monoclinic sodium magnesium aluminum oxide NaMgAlO3 (space group C2/c)
functional: PBE0@PBE
calculated lowest direct bandgap: 5.048 eV

stannite CdCu2GeSe4 (space group I-42m), -3.6% biaxial strain in (001), no Poisson relaxation
functional: PBEsol0
calculated lowest direct bandgap: 1.420 eV
observed: unstrained CdCu2GeSe4 (I-42m): band gap = 1.14 eV (powder, external quantum efficiency edge)

orthorhombic CdSnSSe (space group Pmm2)
functional: mBJ
calculated lowest direct bandgap: 1.675 eV

tetragonal SrLi4Se2I2 (space group P4/mmm), +2% [110] uniaxial strain
functional: GW (G0W0@PBE)
calculated lowest direct bandgap: 3.883 eV

wurtzite SiGe
functional: DFT-PBE
calculated lowest direct bandgap: 0.388 eV

tetragonal sodium lanthanum hafnium oxide NaLaHf2O6 (space group P4/mmm), at a pressure of 9 GPa
functional: PBE0@PBE
calculated lowest direct bandgap: 6.306 eV

WMo3S7Se (space group P3m1)
functional: rev-vdW-DF2
calculated lowest direct bandgap: 1.220 eV

BaPbZr2O6 (space group Fm-3m)
functional: PBE0@PBE
calculated lowest direct bandgap: 5.372 eV

CuAlO2 (space group Pna21), +1% biaxial strain in the (010) plane
functional: DFT-PBEsol
calculated lowest direct bandgap: 0.618 eV

hexagonal titanium oxide TiO2 (space group P6222)
functional: MS2
calculated lowest direct bandgap: 3.785 eV
observed: TiO2 (anatase, I41/amd): smallest direct gap = 3.98 eV (experiment quoted from earlier work)

rhombohedral lead tin iodide PbSnI4 (space group R-3m), under biaxial strain of +0.5% in the (0001) plane
functional: DFT-HSE06
calculated lowest direct bandgap: 2.528 eV

paraelectric NbLiO3 (space group R-3c)
functional: rSCAN
calculated lowest direct bandgap: 3.075 eV
observed: NbLiO3 (R3c): smallest direct gap = 3.8 eV (single crystal, optical absorption)

FeSi-type RuSi (space group P213)
functional: DFT-HSE06
remark: doubtful: the step to a band edge, which was taken from another method's bands, may not hold here
calculated lowest direct bandgap: 0.697 eV
observed: band gap = 0.31 eV (activated resistivity)

rhombohedral sodium niobium oxide NaNbO3 (space group R3m)
functional: GW (G0W0@PBE)
calculated lowest direct bandgap: 4.745 eV
observed: NaNbO3 (Pbcm): smallest direct gap = 4.45 eV (295 K, spectroscopic ellipsometry)

tetragonal lanthanum scandium aluminum oxide La2ScAlO6 (space group P4/mmm), at a pressure of 2.5 GPa
functional: HSE03
calculated lowest direct bandgap: 4.144 eV

tetragonal hafnium zirconium titanium oxide Hf2ZrTiO8 (space group P-42m), under biaxial strain of -1.2% in the (001) plane
functional: HSEsol
calculated lowest direct bandgap: 5.117 eV

tetragonal niobium oxide NbO2 (space group I41/a), -0.8% [001] uniaxial strain
functional: DFT-PBE
calculated lowest direct bandgap: 0.559 eV

Ba3Zr2TiO9 (space group P4/mmm), -0.5% uniaxial strain along [110]
functional: DFT-HSE06
calculated lowest direct bandgap: 3.444 eV

α-CsCl, under biaxial strain of +0.75% in the (111) plane
functional: revPBE
calculated lowest direct bandgap: 5.482 eV
observed: unstrained CsCl (Pm-3m): band gap = 8.2 eV

MgO (space group F-43m)
functional: PBEsol+U
calculated lowest direct bandgap: 3.515 eV
observed: MgO (magnesia, Fm-3m): band gap = 7.8 eV

NaLiB2H8 (space group Amm2)
functional: HSE06@PBE
calculated lowest direct bandgap: 7.902 eV

rhombohedral tantalum vanadium molybdenum oxide TaVMo2O11 (space group R3m)
functional: PBEsol+U
calculated lowest direct bandgap: 1.369 eV

defect chalcopyrite Ga2ZnSe4
functional: HSE06@PBE
calculated lowest direct bandgap: 2.360 eV
observed: band gap = 2.2 eV (defect chalcopyrite, 298 K, approximate)

monoclinic copper gallium tungsten oxide CuGaW2O8 (space group C2/c), under biaxial strain of -1% in the (100) plane
functional: DFT-PBEsol
calculated lowest direct bandgap: 0.855 eV